DFT results

Pb3HgSeTe3 in R3m
functional: PBE
remark: doubtful
mh* (harmonic average over directions): 0.461 m_e

2H-WSe2 in P63/mmc
functional: r2SCAN
mh* (harmonic average over directions): 0.775 m_e
measured: WSe2 (monolayer, P63/mmc): hole mass 0.45 m_e (monolayer, temperature dependence of Shubnikov-de Haas oscillation amplitude)

GeZr2O6 in C2, +1.5% uniaxial strain along [001]
functional: mBJ
remark: doubtful
mh* (harmonic average over directions): 5.464 m_e

Na2BaMgPNO8 in P3, +2.4% uniaxial strain along [11-20]
functional: PBE
remark: doubtful
mh* (harmonic average over directions): 3.566 m_e

Ca2PbSnO6 in I4/m, at 6 GPa
functional: GLLB-SC
remark: doubtful
mh* (harmonic average over directions): 1.302 m_e

MgLi2SiS4 in Pmn21
functional: PBE
remark: doubtful
mh* (harmonic average over directions): 1.486 m_e

titanium orthosilicate in I41md
functional: PBEsol
mh* (harmonic average over directions): 1.532 m_e

ordered W0.5Mo0.5SeTe in P-6m2
functional: LDA
remark: doubtful
mh* (harmonic average over directions): 0.597 m_e

ordered Y3Sc0.5Ga0.5N4 in P2/m
functional: r2SCAN
mh* (harmonic average over directions): 0.419 m_e

Pb4Sb2S5Te2 in R-3m, -0.8% uniaxial strain along [1-100]
functional: rev-vdW-DF2
remark: doubtful: the gap is so narrow that the bands may be inverted
mh* (harmonic average over directions): 0.101 m_e

hafnium monocarbide in P63mc
functional: PBEsol
remark: doubtful
mh* (harmonic average over directions): 0.922 m_e

cesium magnesium trichloride in R-3m
functional: PBE
mh* (harmonic average over directions): 1.686 m_e

Pb3HfTi2O9 in Cmmm, at 8 GPa
functional: SCAN
mh* (harmonic average over directions): 0.435 m_e

PbGe3Se4 in Pm
functional: rev-vdW-DF2
mh* (harmonic average over directions): 0.424 m_e

Sn3Si2GeO12 in P2, at 10 GPa
functional: PBE
remark: doubtful
mh* (harmonic average over directions): 5.009 m_e

WSSe in Cm
functional: GFN1-xTB (tight binding)
mh* (harmonic average over directions): 0.641 m_e

M'-type yttrium tantalate, -2.25% biaxial strain in the (001) plane, other dimensions held
functional: PBEsol
mh* (harmonic average over directions): 1.820 m_e
average in-plane normal stress (+ tensile, − compressive): -9.094 GPa

CsTlF3 in Fm-3m
functional: LDA
mh* (harmonic average over directions): 0.883 m_e

Mg4CBr4 in I4/mmm, at 6 GPa
functional: r2SCAN
remark: doubtful
mh* (harmonic average over directions): 0.564 m_e

ordered Ge1.5Si1.5N4 in Pm
functional: PBE
mh* (harmonic average over directions): 1.248 m_e

BaSrHf2O6 in P4/mmm, +4.5% shear strain between [001] and [110]
functional: LDA
mh* (harmonic average over directions): 1.287 m_e

Ca3Mn2O7 in Cmc21
functional: PBEsol
remark: doubtful
mh* (harmonic average over directions): 2.984 m_e

Sn2S3O12 in R-3, -3% biaxial strain in the (0001) plane
functional: rev-vdW-DF2
remark: doubtful
mh* (harmonic average over directions): 7.944 m_e

diantimony trioxide in Fd-3m
functional: r²SCAN+D3(BJ)
mh* (harmonic average over directions): 2.145 m_e

AlB5N6 in Amm2, at 4 GPa
functional: GFN1-xTB (tight binding)
remark: doubtful
mh* (harmonic average over directions): 1.805 m_e

Ga6AlInP8 in Pm, +0.8% uniaxial strain along [010]
functional: PBE+D3(BJ)
mh* (harmonic average over directions): 0.210 m_e

hafnium dioxide in C2/m, +1.6% biaxial strain in the (100) plane
functional: PBE
remark: doubtful
mh* (harmonic average over directions): 4.353 m_e

Sn3S2Se4, 2D form, +1.6% biaxial strain in its plane
functional: optB88-vdW
mh* (harmonic average over directions): 0.455 m_e
ΔE vs. the undeformed cell: 5.060 meV atom⁻¹
mean in-plane stress (σxx + σyy)/2 (negative in compression): 1.143 N/m

InGaS3 in P63/mmc
functional: r2SCAN
mh* (harmonic average over directions): 0.124 m_e

Sr2ZnS3 in Pnma, +2.4% biaxial strain in the (001) plane
functional: PBE
mh* (harmonic average over directions): 0.636 m_e
ΔE vs. the undeformed cell: 6.524 meV atom⁻¹
average in-plane normal stress (+ tensile, − compressive): 1.787 GPa

SnCdO2 in P4mm, on the lattice of SnZnO2
functional: PBE+D3(BJ)
remark: doubtful
mh* (harmonic average over directions): 0.831 m_e

Pb2SO5 in C2/m
functional: LAK
remark: doubtful
mh* (harmonic average over directions): 1.910 m_e